Computed values

MgZrAg (P4/nmm); HSE06; calculated band gap 0.00 eV
hexagonal VB2, +3% shear, axes [0001] and [1-100]; HLE17; density of states within about 0.2 eV of the Fermi level 0.429 states/eV per atom; mean Fermi velocity 4.306 10⁵ m/s
ordered Zn0.5Cd0.5SnPAs (No. 5); HISS; hole mass (harmonic mean over directions) 0.183 m_e; energy of mixing from CdSnPAs and ZnSnPAs in the I212121 structure 6.745 meV/atom
Sc2AgGa (P4/mmm); HSE06 (remark: doubtful); mean Fermi velocity 4.558 10⁵ m/s
ZnAlCu2Mg8 (No. 89); PBEsol; formation energy -0.06 eV/atom
RuZrTe (No. 216); TASK (remark: doubtful); hole mass (harmonic mean over directions) 0.705 m_e
Al2In2BiAsSb2 (Fmm2); HSE06; calculated band gap 0.71 eV
CaSeO4 (No. 82); PBEsol; volume 25.3 Å³/atom
GaY2Si2 (No. 71); LDA; volume 19.3 Å³/atom
Sr2OI2 (No. 72), +2% biaxial strain in (100), no Poisson relaxation; r²SCAN; mean distance to the nearest neighbour 2.823 Å; shortest distance from O to its first shell of neighbours 2.396 Å; longest distance from O to its first shell of neighbours 2.396 Å
CuLaAs (No. 194); r²SCAN+D3(BJ); volume 21.1 Å³/atom
CdAgSr2 (No. 38), at the lattice parameters of Sr2AgZn; r²SCAN; mean distance to the nearest neighbour 3.103 Å; mean distance from the Cd site to its 2 nearest neighbours 2.836 Å
ZnAuNiSr (No. 160); HSE06; lowest optical phonon at the zone centre (negative if imaginary) 71.66 cm⁻¹
AlCrH6 (No. 148); PBEsol; formation energy 0.13 eV/atom
MoP (No. 187), under uniaxial strain of +2.4% in the [1-100] direction, other dimensions fixed; PET-MAD-S 1.6 (machine-learned potential) (remark: without LO-TO splitting); highest zone-center phonon 364 cm-1 [expt.: unstrained MoP (P-6m2): highest zone-centre phonon = 409 cm⁻¹ (single crystal, Raman at room temperature)]
CrNb8 (No. 139); rev-vdW-DF2; density of states within about 0.2 eV of the Fermi level 1.380 states/eV per atom